DFT results

formula  symmetry  case  method  calculated band gap [eV]  experimental value
brucite-type H₂NiO₂  -  relaxed from P3̄m1  HSE06 hybrid DFT  4.8  band gap = 3.5 eV (powder, UV-Vis diffuse reflectance edge)
AlBNP  P3m1  -1% biaxial strain in the (0001) plane  HSE06@PBE  2.0  -